{"compound": "WRh", "space_group": "Pmma, No. 51", "method": "r2SCAN", "theoretical VBM–CBM gap [eV]": 0.0, "lab value": "WRh (phase not stated): band gap 0 eV (a metal, no gap)"}
{"compound": "Zn8TeSe7", "space_group": "F-43m, No. 216", "method": "r2SCAN", "theoretical VBM–CBM gap [eV]": 1.6}
{"compound": "Ca4OS3", "space_group": "Pmn21, No. 31", "method": "HSE06", "theoretical VBM–CBM gap [eV]": 3.9}
{"compound": "Ti3SnO8", "space_group": "P2, No. 3", "method": "HSE06", "theoretical VBM–CBM gap [eV]": 4.0}
{"compound": "La2O2Se", "space_group": "P-3m1, No. 164", "method": "r²SCAN+rVV10", "theoretical VBM–CBM gap [eV]": 2.7}
{"compound": "Rh2CdSi", "space_group": "P4/mmm, No. 123", "method": "r2SCAN", "theoretical VBM–CBM gap [eV]": 0.0}
{"compound": "alpha-GaO(OH)", "space_group": "Pnma", "system": "start: HSE06", "method": "GW (G₀W₀@HSE06)", "theoretical VBM–CBM gap [eV]": 6.9, "lab value": "GaO(OH) (Pnma): band gap 4.9 eV (nanostructure, UV-vis absorption)"}
{"compound": "GaNbF6", "space_group": "R-3, No. 148", "method": "an optimally tuned hybrid with spin-orbit coupling", "theoretical VBM–CBM gap [eV]": 6.5}
{"compound": "Mn3Fe3Ga2", "space_group": "P-4m2, No. 115", "method": "r2SCAN", "theoretical VBM–CBM gap [eV]": 0.0}
{"compound": "Zn3Al2", "space_group": "R-3m, No. 166", "method": "r2SCAN", "theoretical VBM–CBM gap [eV]": 0.0}
{"compound": "Ca3AsI3", "space_group": "I4132, No. 214", "method": "DD-r²SCANH with spin-orbit coupling", "theoretical VBM–CBM gap [eV]": 3.4}
{"compound": "Ti6ZnIn", "space_group": "Pm-3, No. 200", "method": "r2SCAN", "theoretical VBM–CBM gap [eV]": 0.0}
{"compound": "V4C", "space_group": "I41/amd, No. 141", "method": "r2SCAN", "theoretical VBM–CBM gap [eV]": 0.0}
{"compound": "L12 Cu3Al", "space_group": "Pm-3m", "method": "r2SCAN", "theoretical VBM–CBM gap [eV]": 0.0}
{"compound": "BaBiO3", "space_group": "Pm-3m", "method": "r2SCAN", "theoretical VBM–CBM gap [eV]": 0.0}
{"compound": "Mn2Co3Si", "space_group": "Cmmm", "method": "r2SCAN", "theoretical VBM–CBM gap [eV]": 0.0}